{"formula": "HfVAsP", "sg": "Imm2, #44", "xc": "GGA-PBE", "N(E) within ~0.2 eV of EF [states/eV per atom]": 0.632, "mean magnitude of the group velocity on the Fermi surface [10⁵ m/s]": 2.038, "degree of spin polarisation around EF [%]": -22.51, "max. atomic spin moment ms [Bohr magnetons]": 0.550}
{"formula": "MgCo3O4", "sg": "Pm", "xc": "SevenNet-l3i5 (machine-learned potential)", "lowest zone-center optical phonon frequency (negative if imaginary) [cm-1]": 99.99}
{"formula": "MnNiF4", "sg": "Cmmm", "case": "-2.4% uniaxial strain along [100]", "xc": "PBE0", "magnetization M [Bohr magnetons per atom]": 0.50}
{"formula": "w-BN", "measured": "BN (F-43m): volume 5.91 Å³/atom (diffraction)", "xc": "GGA-PBE", "volume per atom [A^3/atom]": 6.0}
{"formula": "SnTi3S8", "sg": "P-4, #81", "case": "using the SnTi3Se8 cell parameters", "xc": "BLYP", "remark": "doubtful: it relaxed to a cell whose proportions differ from the given one's by over 8%", "theoretical Eg [eV]": 1.16}
{"formula": "PtNiCo3", "sg": "P3m1", "xc": "GGA-PBEsol", "volume per atom [A^3/atom]": 12.5}
{"formula": "Fe3TeO6", "sg": "R3, #146", "xc": "r²SCAN", "theoretical Eg [eV]": 0.00}
{"formula": "WCu", "sg": "Pmma", "xc": "SevenNet-l3i5 (machine-learned potential)", "E_form [eV/atom]": 0.33}